NaAu2TaSe4 [P-42m] by r2SCAN -> atomic volume 32.9 Å³/atom
F6 Pd1 Zr1 [#148] by r2SCAN -> atomic volume 15.5 Å³/atom
thortveitite-type magnesium pyroarsenate by r2SCAN+U -> atomic volume 11.8 Å³/atom [measured: volume = 11.77 Å³/atom (diffraction)]
Mg1 S2 Yb1 [#123] by r2SCAN -> atomic volume 20.0 Å³/atom
LiZnSb (lithium zinc antimonide) [#216] by PBE -> atomic volume 20.9 Å³/atom
Ge1 Os1 Tc1 V1 [#216] by r2SCAN -> atomic volume 13.6 Å³/atom
Ga1 Tc2 U1 [#225] by PBE -> atomic volume 16.9 Å³/atom
marcasite lithium superoxide by r2SCAN -> atomic volume 8.9 Å³/atom [measured: volume = 9.61 Å³/atom (diffraction)]
La2NiCrO6 [P21/c] by r2SCAN -> atomic volume 11.7 Å³/atom
Mg7Pd [Im-3m] by r2SCAN -> atomic volume 20.0 Å³/atom
Ag3 Sb1 [#139] by r2SCAN -> atomic volume 19.5 Å³/atom [measured: Ag3 Sb1 (Pmm2): volume = 18.93 Å³/atom (diffraction)]
K2 Pt1 Te2 [#71] by HSE06 -> atomic volume 32.9 Å³/atom